{"compound": "barium oxide BaO", "space_group": "P42/mmc, no. 131", "method": "r2SCAN", "cell volume per atom [Å³ per atom]": 25.5}
{"compound": "Mn3GaN", "space_group": "Cmcm", "method": "r2SCAN", "cell volume per atom [Å³ per atom]": 12.3, "expt.": "Mn3GaN (Pm-3m): volume = 11.85 Å³/atom (diffraction)"}